DFT results

Calculations on Ag2AlIn (No. 160) with PET-MAD-S 1.6 (machine-learned potential) yield a cell volume per atom of 20 Å³/atom.
Calculations on AlGa3CO4 (No. 9) with HISS yield a theoretical electronic band gap of 5.2 eV.
Calculations on HfW3C2As2 (No. 156) with DFT-PBEsol yield a heat of formation of -0.2 eV per atom.
Calculations on PtNi (No. 166) (-0.5% (11-20) biaxial strain) with DFT-r2SCAN (remark: without LO-TO splitting) yield a top zone-centre optical mode of 238 cm-1.
With DFT-HSE06, we obtain for As2SiO5 (No. 36) (remark: doubtful: this method may have relaxed the cell to another structure than the given one) a theoretical smallest direct gap of 4.926 eV.
Calculations on In3Al2As3P2 (No. 8) with DFT-PBEsol yield a heat of formation of -0.3 eV per atom.
With DFT-PBEsol, we obtain for Sc5Al2N7 (No. 166) (+0.5% (0001) biaxial strain) a frequency of the lowest Γ-point optical mode (negative values denote imaginary frequencies) of 91.61 cm-1, a Tr(κL)/3 at room temperature of 19.15 W/m·K, a basal-plane (⊥ c) lattice thermal conductivity at room temperature of 19.39 W/m·K, a c-axis lattice thermal conductivity at room temperature of 18.66 W/m·K and a directionally averaged lattice thermal conductivity at room temperature without isotope scattering of 19.15 W/m·K.
Calculations on Zn3As2O8 (No. 2) with DFT-HSE06 yield a theoretical electronic band gap of 4.2 eV.
Calculations on In4GaSb5 (No. 160) with DFT-PBEsol yield a mass density of 5.653 g/cm^3, a mean NN distance of 2.769 Å, a cell parameter a of 4.556 Å, a c of 55.78 Å and a ⟨d⟩ from the Ga site to its 4 NNs of 2.718 Å.
With vdW-DF3-opt1, we obtain for HfZrTiN3 (No. 187) (remark: doubtful: it includes the strain energy of another functional's geometry) a heat of formation of -1.9 eV per atom.
With DFT-r2SCAN, we obtain for Sr3Ti2SnO9 (No. 164) (uniaxial [11-20] strain of -1.2%) an average transverse strain of 0.307 %.
Calculations on Ag2GeS3 (Cc) with DFT-r2SCAN yield an effective mass of electrons of 0.16 mₑ.
With DFT-r2SCAN, we obtain for CdHg3Se3Te (R3m) a cell volume per atom of 31 Å³/atom.
With DFT-r2SCAN, we obtain for ScAl3N4 (No. 6) (+1% (100) biaxial strain) a longest N bond length in the first coordination shell of 2.154 Å and a lattice strain Δd/d0 of the (100) planes of -0.972 %.
Calculations on Sc2As (No. 129) with vdW-DF-cx yield a cell volume per atom of 20 Å³/atom.
With PET-OMat-S (machine-learned potential), we obtain for NaAgCdS2 (No. 156) (remark: without LO-TO splitting) a top zone-centre optical mode of 224 cm-1.
With DFT-r2SCAN, we obtain for SrTiO3 (No. 161) a cell volume per atom of 12 Å³/atom. Measurements on SrTiO3 (Pm-3m) find a volume of 11.85 Å³/atom (diffraction).
Calculations on V5Pd (Cmmm) (at 3 GPa) with MACE-MPA-0 (machine-learned potential) (remark: without LO-TO splitting) yield a top zone-centre optical mode of 256 cm-1.
Calculations on TiCoSi (No. 129) with SCAN yield a DOS within ~0.4 eV of EF of 0.628 states/eV per atom.
Calculations on CaGa3Al4 (No. 123) with PET-OMat-S (machine-learned potential) yield a GH of 17.61 GPa, a Young's modulus E in the Hill approximation of 48.04 GPa, an elastic tensor component C11 of 71.89 GPa, an elastic tensor component C12 of 48.06 GPa, an elastic tensor component C13 of 52.28 GPa and an elastic tensor component C33 of 82.15 GPa.
Calculations on Mg3V2O8 (No. 64) (+1% (001) biaxial strain) with DFT-HSE06 yield a theoretical smallest direct gap of 5.079 eV, a strain energy per atom of 1.494 meV per atom and a half-trace of the in-plane stress tensor (compression negative) of 2.136 GPa. When unstrained Mg3V2O8 (Cmce) is measured, the optical gap is 3.85 eV (fundamental absorption boundary, optical absorption).
Calculations on CdGaBiTe (No. 160) with PET-OMAD-S (machine-learned potential) (remark: without LO-TO splitting) yield a top zone-centre optical mode of 182 cm-1.
Calculations on MgSe (P42/mnm) (-0.8% biaxial strain in the (100) plane) with DFT-r2SCAN yield a cell volume per atom of 27 Å³/atom.
Calculations on Sn4GeSe5 (No. 79) with TASK yield an effective mass of electrons of 0.15 mₑ.